First-principles data

Calculations on TmAgSe<sub>2</sub> (P2<sub>1</sub>2<sub>1</sub>2<sub>1</sub>) with HSE06 (remark: 4f levels left out) yield a calculated E<sub>g</sub>^dir of 2.05 eV. With HSE06, we obtain for AlVO4 (P3121) a calculated E<sub>g</sub>^dir of 5.25 eV. Calculations on Ba2Hf7O16 (R-3) with PBE0 yield a calculated E<sub>g</sub>^dir of 6.69 eV, a theoretical density of 9.15 g/cm^3 and an energy relative to competing phases of 39 meV atom⁻¹. Calculations on pyrite-type GeO<sub>2</sub> with HSE06 yield a calculated E<sub>g</sub>^dir of 3.06 eV. When GeO2 (rutile, P42/mnm) is measured, the band gap is 4.68 eV (10 K, optical absorption). With HSE06, we obtain for Ta<sub>2</sub>O<sub>5</sub> (Pmmn) a calculated E<sub>g</sub>^dir of 4.58 eV, a calculated band gap including spin-orbit coupling of 3.90 eV, a theoretical density of 7.61 g/cm^3 and an energy relative to competing phases of -114 meV atom⁻¹. In the lab, Ta2O5 (Amm2) shows a band gap of 4.0 eV (powder, diffuse reflectance). In the lab, Ta2O5 (phase not stated) shows a band gap of 3.9 eV and a density of 8.2 g/cm³ (printed as specific gravity). Calculations on tetragonal PbTiO3 (P4mm) with HSE06 yield a calculated E<sub>g</sub>^dir of 3.98 eV. With HSE06, we obtain for MgSnO3 (Pna21) a calculated E<sub>g</sub>^dir of 4.19 eV and a theoretical density of 5.89 g/cm^3. With HSE06, we obtain for In<sub>6</sub>MoO<sub>12</sub> (R-3) a calculated E<sub>g</sub>^dir of 3.72 eV and a calculated band gap including spin-orbit coupling of 3.66 eV. With rev-vdW-DF2, we obtain for FeSbSe (P2<sub>1</sub>/c) a calculated E<sub>g</sub>^dir of 0.60 eV. With HSE06, we obtain for LiScSi2O6 (C2/c) a calculated E<sub>g</sub>^dir of 7.22 eV, a theoretical density of 3.06 g/cm^3 and an energy relative to competing phases of 2 meV atom⁻¹. Calculations on LiBC<sub>4</sub>N<sub>4</sub> (P-43m) with HSE06 yield a calculated E<sub>g</sub>^dir of 8.19 eV, a theoretical density of 1.21 g/cm^3 and an energy relative to competing phases of 448 meV atom⁻¹. When it is measured, the density is 1.228 g/cm³ (cubic, calculated from X-ray cell). Calculations on YO(OH) (P2<sub>1</sub>/m) with HSE06 yield a calculated E<sub>g</sub>^dir of 5.84 eV and a calculated band gap including spin-orbit coupling of 5.78 eV. Calculations on HgIn2Se4 (I-4) with r2SCAN+rVV10 yield a calculated E<sub>g</sub>^dir of 1.00 eV. Experimentally, it has a band gap of 1.45 eV. Calculations on TlP5 (Pmc21) with HSE06 yield a calculated E<sub>g</sub>^dir of 1.88 eV. With HSE06, we obtain for Ga(IO<sub>3</sub>)<sub>3</sub> (P6<sub>3</sub>) a calculated E<sub>g</sub>^dir of 4.96 eV and a calculated band gap including spin-orbit coupling of 4.84 eV. As measured, it has an optical gap of 3.94 eV (at an unstated temperature, by optical measurement). With HSE06, we obtain for Sr<sub>3</sub>InP<sub>3</sub> (Pnma) a calculated E<sub>g</sub>^dir of 1.43 eV.